Computed values

compound & symmetry & theory & remark & result & observed \\
\hline
BaLu$_{2}$O$_{4}$ & Fd$\bar{3}$m, no. 227 & r2SCAN meta-GGA & - & enthalpy of formation -3.53 eV atom⁻¹ & - \\
Ga$_{8}$Mg$_{3}$O$_{18}$Te & P3, no. 143 & r2SCAN meta-GGA & - & atomic volume 9.9 A^3/atom & - \\
I/OH-functionalized Si(111) (I:OH = 2:1, ε = −1%) & - & our DFT code (LDA) & counted from the hydrogen-terminated face & surface stress change -0.580 N/m & - \\
FHfN & Fmmm, no. 69 & r2SCAN meta-GGA & - & enthalpy of formation -2.84 eV atom⁻¹ & - \\
electron-doped CH$_{3}$/Si$_{5}$/H (n$_{s}$ = 9×10¹² cm⁻², ε = −2%) & - & our DFT code (LDA, rigid bands) & - & bandgap Stark shift -31 meV; capacitance-equivalent SiO₂ thickness 1.78 nm & - \\
diamond (C) synthesized at 1700 °C with boron doping at a level of 10^19.6 cm⁻³ & - & VASP (PBEsol with hybrid band edges) & - & common logarithm of the number of holes per cubic centimeter 17.48; log₁₀ solid solubility (cm⁻³) 19.76; dopant supersaturation -0.111 eV & - \\
Ir$_{5}$Th & P6/mmm, no. 191 & DFT (PBE) & - & atomic volume 17.9 A^3/atom & volume 17.61 Å³/atom (diffraction) \\
Cu$_{4}$Ge$_{4}$Nd$_{3}$(011) surface & Immm, no. 71 & r2SCAN meta-GGA & - & E$_{ad}$ (intact H$_{2}$, r2SCAN) -0.18 eV & - \\
Cu-[Ga]-CHA zeolite with 2 Ge & - & our DFT code (PBE-D4) & - & energy released on binding CO 149 kJ mol⁻¹; energy released on binding N$_{2}$ 70.3 kJ mol⁻¹; energy released on binding CO$_{2}$ 41.0 kJ mol⁻¹; maximum free sphere diameter D$_{f}$ 3.0 angstrom & - \\
BeRh$_{2}$Te & P4/nmm, no. 129 & DFT (PBE) & - & magnetic moment per atom 0.00 Bohr magnetons per atom & - \\
crystal of MoSe$_{2}$ with niobium doping of 10^20.7 per cm³, thermally annealed at 675 °C following 1100 °C growth at anion share 0.88 under hydrogen at 10^−4 bar & - & our DFT code (r²SCAN) & an upper limit & base-10 logarithm of the compensating charge per cubic centimeter 12 & - \\
H$_{6}$Mg$_{2}$NaRb & P4/mmm, no. 123 & HSE06 hybrid DFT & - & calculated E$_{g}$ (direct) 4.36 eV & - \\